DFT results

Crystal, Symmetry, System, Theory, Work function Φ [eV], experiment
Nb2VCo3, P63/mmc, (21-30) surface, r²SCAN, 4.23, -
(0001)-oriented HoRh₃Si₇ surface, #167, -, r2SCAN+rVV10, 4.38, -
alpha-Ti, P63/mmc, (10-13) surface, r²SCAN, 3.51, Ti (P63/mmc): work function = 4.33 eV
Y6C3Te2, C2/m, (10-1) surface, r²SCAN, 2.93, -
Ba4UN4, C2/m, (203) surface, r²SCAN, 2.47, -
(101̄1)-oriented alpha-YAl₃ surface, -, -, r²SCAN, 4.04, -
(114)-oriented Sr₃Cu₄Ge₄ surface, #71, -, r²SCAN, 3.46, -
Ba4SnSb, I41/amd, (112) surface, r²SCAN, 1.65, -